{"formula": "full-Heusler Rh2MnSn", "xc": "HSEsol", "lattice constant a [Å]": 6.202, "experimental value": "a = 6.252 Å (L21, 298 K)"}
{"formula": "LiEuPSe4", "sg": "Ama2", "xc": "r2SCAN", "lattice constant a [Å]": 9.789, "lattice constant b [Å]": 9.900, "lattice constant c [Å]": 7.430, "experimental value": "a = 10.559, b = 10.415, c = 6.492 Å (crystal structure refinement, on the paper's own axes)"}